DFT (PBE) run on Mg2CaN2 in P-3m1 finished: mean atomic volume = 13 A^3/atom
SevenNet-l3i5 (machine-learned potential) run on NbYLi4O6 in C2 finished: mean atomic volume = 11 A^3/atom
DFT (PBE) run on ordered W0.5Mo0.5 in Cmmm, -1.6% uniaxial strain parallel to [001] finished: mean atomic volume = 16 A^3/atom
DFT (PBE) run on TaMoN2 in P4/mmm finished: mean atomic volume = 10 A^3/atom
GFN1-xTB (tight binding) run on In3P2As in P3m1, +0.75% isotropic strain within the (0001) plane finished: mean atomic volume = 27 A^3/atom
r2SCAN meta-GGA run on NaKH2S2 in Pm, -0.5% isotropic strain within the (001) plane finished: mean atomic volume = 20 A^3/atom
DFT (PBE) run on L10 PtNi in P4/mmm finished: mean atomic volume = 13 A^3/atom
MACE-MPA-0 (machine-learned potential) run on In2CdGeO6 in P-6m2 finished: mean atomic volume = 14 A^3/atom
DFT (PBE) run on rhombohedral GeSe finished: mean atomic volume = 24 A^3/atom [experimental value: GeSe (Pnma): volume 22.91 Å³/atom (diffraction)]
PET-OMat-S (machine-learned potential) run on ordered Ta0.25Nb0.75P in Cc, Cc ordering, 50% unlike pairs finished: mean atomic volume = 16 A^3/atom
PET-MAD-S 1.6 (machine-learned potential) run on ordered NiSi0.25Ge0.75 in Pm, -2% isotropic strain within the (001) plane finished: mean atomic volume = 13 A^3/atom
MACE-MPA-0 (machine-learned potential) run on Zr2SnBaO6 in P4/mmm, pressure: 4 GPa finished: mean atomic volume = 15 A^3/atom